Simulation summary

According to DFT-r2SCAN, indium aluminum gallium arsenide (InAlGa₂As₄) [Cm] has an energy of mixing from InAl3As4 and InGa3As4 in the Cm structure of 1.716 meV/atom.
At the DFT-r2SCAN level, cubic AgCaCoH$_6$ [F$\bar{4}$3m, #216] shows a mean electronic relative permittivity of 5.201, a long-wavelength refractive index (mean over directions) of 2.281 and a birefringence (extraordinary less ordinary index) of 0.000.
According to PET-MAD-S 1.6 (machine-learned potential), orthorhombic GaTaO$_4$ [Cmmm, #65] (+3% axial strain along [100] at fixed cross-section) has an energy relative to the unstrained cell of 16.17 meV/atom and a uniaxial stress, positive in tension of 15.48 GPa.
At the DFT-HSE06 level, PtCu3 [Pm-3m] shows a volume of 12.8 Å³/atom.
At the DFT-PBEsol level, LaAgZnIn [F-43m] shows a bulk modulus of 72 GPa.
At the PBEsol+D3(BJ) level, YOCl [R-3m] shows a calculated band gap of 4.21 eV.
According to DFT-HSE06, hexagonal IrCuAl$_2$ [P6$_3$mc, #186] has a volume of 14.6 Å³/atom.
At the r²SCAN+D3(BJ)-ATM level, rhombohedral FrOsF$_6$ [R$\bar{3}$m, #166] ((10$\bar{1}$0) in-plane biaxial strain of +1%) shows a largest spin moment on one atom of 1.675 μB, an energy relative to the unstrained cell of 0.371 meV/atom and a mean in-plane stress, positive in tension of 0.305 GPa.
At the r²SCAN+D4 level, trigonal Ca$_2$CdI$_6$ [P$\bar{3}$1m, #162] shows a hole mass (harmonic mean over directions) of 0.782 m_e.
According to DFT-r2SCAN, tetragonal Nb$_2$Pd [I4/mcm, #140] (keeping the Nb$_2$Ni lattice) (remark: without LO-TO splitting) has a highest zone-center phonon of 399 cm-1.
According to r²SCAN+D3(BJ)-ATM, SrTiP2O8 [C2/m] has a volume of 12.8 Å³/atom. As measured, SrTiP2O8 (C2/c) has a volume of 12.90 Å³/atom (293 K, diffraction).
According to AM05, cubic AuZn$_3$ [Pm$\bar{3}$m, #221] has a density of states within about 0.2 eV of the Fermi level of 0.240 states/eV per atom, a mean Fermi velocity of 13.36 10⁵ m/s, a shear modulus (Hill average) of 27.58 GPa, a Young's modulus (Hill average) of 76.73 GPa, an elastic constant C11 of 149.6 GPa and an elastic constant C12 of 101.7 GPa.
At the DFT-PBEsol level, La2Rh4NiPdB2 [I4/mmm] shows a bulk modulus of 176 GPa.
At the r²SCAN-L level, orthorhombic ordered In$_{0.5}$Al$_{0.5}$N [Pmc2$_1$, #26] ((010) biaxial strain, ε$_∥$ = -2.4%, ε$_⊥$ = 0) shows an energy relative to the unstrained cell of 19.46 meV/atom and a mean in-plane stress, positive in tension of -10.28 GPa.
At the DFT-PBEsol level, monoclinic YTlTeS [C2/m, #12] shows a transverse speed of sound in a polycrystal of 1.927 km/s and an elastic Debye temperature of 208.7 K.
According to DFT-r2SCAN, tetragonal YCu$_2$Sn [I4/mmm, #139] (keeping the YRh$_2$Sn lattice) has a resistivity times mean free path, ρλ (in the basal plane) of 13.16 10⁻¹⁶ Ω m² and a resistivity times mean free path, ρλ (along c) of 12.99 10⁻¹⁶ Ω m².
According to DFT-PBEsol, rhombohedral LaAsO$_3$ [R3m, #160] has a long-wavelength refractive index (mean over directions) of 1.860 and a birefringence (extraordinary less ordinary index) of -0.086.
At the SG4 level, hexagonal BaZnSi [P$\bar{6}$m2, #187] shows a formation energy of -0.39 eV/atom.
At the PBEsol+D3 level, tetragonal Ag$_2$GaBTe$_4$ [I$\bar{4}$, #82] shows a hole mass (harmonic mean over directions) of 0.211 m_e.
At the DFT (LDA) level, monoclinic CsAuICl [Cm, #8] shows a calculated smallest direct gap of 3.398 eV.
At the PBE0-1/3 level, stannite-type Cu$_2$HgSnS$_4$ shows a volume of 21.8 Å³/atom.
At the DFT-r2SCAN level, rhombohedral Cd$_2$Zn$_2$S$_3$Te [R3m, #160] (remark: doubtful: two programs disagree under PBEsol) shows a mean lattice thermal conductivity at 300 K of 2.436 W/(m K), a lattice thermal conductivity across the c axis at 300 K of 2.951 W/(m K), a lattice thermal conductivity along the c axis at 300 K of 1.407 W/(m K) and a mean lattice thermal conductivity at 300 K with a single isotope of each element of 2.484 W/(m K).
At the MACE-MPA-0 (machine-learned potential) level, tetragonal LaZn$_3$Al [I4mm, #107] shows a formation energy of -0.39 eV/atom.
At the DFT-HSE06 level, gamma′-Pt$_3$Al (-0.75% strain applied along the [111] axis) shows a density of states within about 0.2 eV of the Fermi level of 0.556 states/eV per atom, a mean Fermi velocity of 4.568 10⁵ m/s, an energy relative to the unstrained cell of 0.694 meV/atom and a uniaxial stress, positive in tension of -2.211 GPa.